Computed values

ZrO2 [P42/nmc], +1% uniaxial strain along [001], other dimensions held by DFT (PBE) -> ⟨d_NN⟩ 2.068 Å, minimum first-shell distance around O 2.068 Å, longest O bond length in the first coordination shell 2.068 Å
WMoSe4, sheet by DFT (PBEsol) -> lattice parameter a 3.271 Å, b 5.667 Å, ⟨d_NN⟩ 2.520 Å, separation of the outermost nuclei along the surface normal 3.339 Å, minimum first-shell distance around W 2.519 Å, longest W bond length in the first coordination shell 2.524 Å
TiTaSe₄ [Cmmm] by DFT (PBEsol) -> mean atomic volume 22.4 Å³/atom
SiO₂ [Ima2] by HSE06@PBE -> theoretical minimum direct energy gap 7.694 eV; vs measured: SiO2 (P42/mnm): optical gap = 8.75 eV (single crystal, 290 K, optical absorption threshold)